crystal, symmetry, system, theory, remark, result, measured
HfTi₂NiSi₄, Pm, -3% equibiaxial strain in (010), LAK, -, density of states within about 0.2 eV of the Fermi level 0.450 states/eV per atom, -
ordered Hf₀.₂₅Ti₀.₇₅O₂, P2/c, "P2/c configuration, 25% heteroatomic pairs", GFN1-xTB (tight binding), -, volume 10.8 Å³ per atom, -
Zr₄CN₃, Pm3̄m, -2.4% equibiaxial strain in (001), PET-MAD-S 1.6 (machine-learned potential), -, "energy relative to the unstrained cell 25.88 meV/atom; mean in-plane stress, positive in tension -15.02 GPa", -
tetradymite-type Sb2SeTe2, R-3m, +2% biaxial strain in the (0001) plane, PBE+D3(BJ), -, lattice constant a 4.272 Å; lattice constant c 28.66 Å; density 6.353 g/cm³; mean distance to the nearest neighbour 3.006 Å; shortest distance from Sb to its first shell of neighbours 3.004 Å; longest distance from Sb to its first shell of neighbours 3.012 Å, "unstrained Sb2SeTe2 (R-3m): a = 4.188, c = 29.937 Å (302 K, diffraction)"
ScVSe2Te2, P-6m2, +2% biaxial strain in the (0001) plane, DFT (LDA), -, density of states within about 0.2 eV of the Fermi level 0.702 states/eV per atom; spin polarisation near the Fermi level -22.11 %; largest spin moment on one atom 0.646 μB, -
ordered In₀.₅Ga₀.₅S₀.₅Se₀.₅, -, "2D sheet, ΔL/L_0 = +4.8% along the in-plane direction orthogonal to a shortest lattice vector, other dimensions clamped", HSE06@PBE, doubtful, ionization energy 6.60 eV, -
CaCd2As2, P-3m1, -, PBEsol+D3(BJ), -, hole mass (harmonic mean over directions) 0.089 m_e, -
W2GeSiTe8, Pmmm, -, DFT-r2SCAN, -, theoretical band gap 0.00 eV, -
ThDy, Pm3̄m, -, LDA+SOC, not the ground state, magnetic moment 2.20 μB per atom, -
B1 AgCl, -, using the NaCl cell parameters, GW (G0W0 from LDA), -, theoretical band gap 2.49 eV, unstrained AgCl (Fm-3m): band gap 3.2 eV (indirect)
ordered Ge₀.₂₅Si₀.₇₅O₂, R3m, -, AM05, -, formation energy -2.33 eV per atom, -
MnNi2Cl6, -, sheet, DFT-HSE06, -, electron affinity 3.89 eV, -
PrN, Fm3̄m, -0.5% equibiaxial strain in (001), SevenNet-0 (machine-learned potential), without LO-TO splitting, highest zone-center phonon 181 cm⁻¹, -
GeSe, -, "2D sheet, biaxial strain ε_∥ = -1.5%", DFT (LDA), -, ionization energy 4.15 eV, -
ordered AgAl₀.₅Ga₀.₅Se₂, I4̄, -, SevenNet-l3i5 (machine-learned potential), -, volume 25.6 Å³ per atom, -
YCu₆Al₆, Immm, -, DFT-r2SCAN, -, density of states within about 0.4 eV of the Fermi level 0.262 states/eV per atom, -